DFT results

formula & space group & system & expt. & theory & remark & result \\
\hline
V3CN2 & C2/m & - & - & PET-OMat-S (machine-learned potential) & - & formation enthalpy -0.85 eV per atom \\
tetragonal HfO2 & - & - & - & RPBE & doubtful: it includes the strain energy of another functional's geometry & relative energy (fluorite-type polymorph taken as zero) -38.66 meV atom⁻¹ \\
Pb8S6SeTe & R-3m & - & - & PET-OMAD-S (machine-learned potential) & without LO-TO splitting & ω_max(Γ) 215 1/cm \\
Co2Ni2Al3 & R-3m, No. 166 & (0001)-plane biaxial strain: +2.4%, cell clamped out of plane & - & DFT-PBEsol & doubtful & E(ε) − E(0) 17.48 meV atom⁻¹ \\
TiMoN2 & P-3m1, No. 164 & - & - & DFT-PBEsol & doubtful & average v_F 3.427 10⁵ m/s \\
FeCoNi6 & R-3m, No. 166 & - & - & PET-OMat-S (machine-learned potential) & without LO-TO splitting & ω_max(Γ) 257 1/cm \\
Ta3Se2S4 & - & 2D slab & - & DFT-PBE & - & computed energy band gap 0.00 eV \\
NiSb2 & Pnnm, No. 58 & - & - & DFT-PBE & - & computed energy band gap 0.00 eV \\
Sr2ScNbO6 & Pmm2, No. 25 & constrained to the Ba2ScNbO6 lattice & - & DFT-PBEsol & - & electron effective mass m* 1.40 m_e \\
K2Ag2SeTe & P4mm, No. 99 & under biaxial strain of -1% in the (001) plane & - & PET-OMat-S (machine-learned potential) & without LO-TO splitting & ω_max(Γ) 134 1/cm \\
BaMnO3 & P63mc & - & BaMnO3 (hexagonal, P63/mmc): ordered moment 3 μB (for Mn, 1.8 K) & DFT-PBE & - & largest on-site spin moment 2.813 μB \\
SnSbF & P-6m2, No. 187 & - & - & WC & - & formation enthalpy -0.80 eV per atom \\
IrCoAl2 & P4/mmm & -2% uniaxial strain along [110] & - & DFT-PBEsol & - & lattice parameter along the a axis 2.898 Å; cell length c 5.833 Å; mass per unit volume 10.35 g/cm^3; mean nearest-neighbour (NN) spacing 2.470 Å; shortest center-to-vertex distance in the Co coordination polyhedron 2.443 Å; longest Co bond length in the first coordination shell 2.483 Å \\
NiAs-type CrSb & - & ISPIN = 1 & - & WC & - & density of states within about 0.4 eV of the Fermi energy 1.225 states/eV per atom \\
Ru2Co & P6_3/mmc, No. 194 & - & - & DFT-PBE & - & density of states within about 0.2 eV of the Fermi energy 0.990 states/eV per atom; electron spin polarization in an energy window around E_F -2.64 %; largest on-site spin moment 1.105 μB \\
TiSi2O6 & C222, No. 21 & - & - & MACE-MPA-0+D3(BJ) (machine-learned potential) & - & V/N 15.7 Å³ per atom \\
TiTa & Cmmm & -1.6% uniaxial strain along [100] & - & EAM (force field) & - & minimum optical phonon frequency ω_min at the Γ point (imaginary modes negative) 72.25 1/cm \\
MgAl3 & Cmmm, No. 65 & (001)-plane biaxial strain: +3%, cell clamped out of plane & - & DFT-PBE & - & density of states within about 0.2 eV of the Fermi energy 0.428 states/eV per atom; mean in-plane stress (negative in compression) 3.788 GPa \\
Sr2CoWO6 & I4/m, No. 87 & - & - & DFT (LDA) & - & magnetization M 0.10 μ_B/atom \\
CsCl-type ThBi & - & - & a = 3.909 Å (quoted from Borzone et al.) & DFT-r2SCAN & - & mass per unit volume 11.98 g/cm^3; mean nearest-neighbour (NN) spacing 3.411 Å; lattice parameter along the a axis 3.939 Å; average distance from the Bi site to its 8 nearest neighbors 3.411 Å \\
Li2BiNbO6 & R-3, No. 148 & (0001)-plane biaxial strain: +1%, cell clamped out of plane & - & DFT-PBE & - & E(ε) − E(0) 1.537 meV atom⁻¹; mean in-plane stress (negative in compression) 2.577 GPa \\
HfZrO4 & P-4m2, No. 115 & - & - & AM05 & - & V/N 11.1 Å³ per atom \\
La2Sc2SnSi & I4mm, No. 107 & - & - & PET-OMAD-S (machine-learned potential) & without LO-TO splitting & ω_max(Γ) 247 1/cm \\
InGa2AlO6 & R3, No. 146 & - & - & GW (G0W0@PBE) & - & computed energy band gap 4.42 eV \\
Ag2CuAl9 & P4/mmm & - & - & DFT-PBEsol & - & V/N 15.9 Å³ per atom \\
AuAlSe2 & P-3m1, No. 164 & - & - & LAK & - & computed smallest valence-to-conduction band gap at the same k-point 0.928 eV \\
ScTaC2 & P4/mmm, No. 123 & - & - & DFT-PBEsol & - & mass per unit volume 9.193 g/cm^3; mean nearest-neighbour (NN) spacing 2.229 Å \\
AlRh & C2/m & - & AlRh (Pm-3m): formation enthalpy -212.7 kJ/mol (powder, direct synthesis calorimetry) & DFT-PBE & - & formation enthalpy -0.90 eV per atom \\
WReSe4 & P21/m & at 6 GPa & - & vdW-DF-cx & - & density of states within about 0.4 eV of the Fermi energy 0.307 states/eV per atom \\
Cu2PdSn & P2_1/m, No. 11 & (001)-plane biaxial strain: +1%, cell clamped out of plane & - & DFT-PBEsol & - & computed energy band gap 0.00 eV \\
InSbS4 & Cmmm, No. 65 & at p = 4 GPa & - & DFT-PBEsol & doubtful & density of states within about 0.2 eV of the Fermi energy 0.178 states/eV per atom \\
HfSiCSn & R3m, No. 160 & - & - & DFT-r2SCAN & - & density of states within about 0.2 eV of the Fermi energy 0.512 states/eV per atom; average v_F 3.643 10⁵ m/s \\